DFT results

formula & symmetry & system & theory & calculated band gap [eV] & experimental value \\
\hline
B1 AlSb & - & - & HSE06+D3(BJ) & 0.00 & AlSb (F-43m): band gap = 1.6 eV \\
orthorhombic FeSe₂ & - & - & HSE06 & 1.63 & band gap = 1.0 eV (orthorhombic) \\
V₅S₄Se₆ & #156 & -3.6% strain along [11̄00], no Poisson relaxation & HSE06+D3(BJ) & 0.00 & - \\
CdB₂Te₄ & #97 & in the unit cell of PbB₂Te₄ & HSE06 & 0.00 & - \\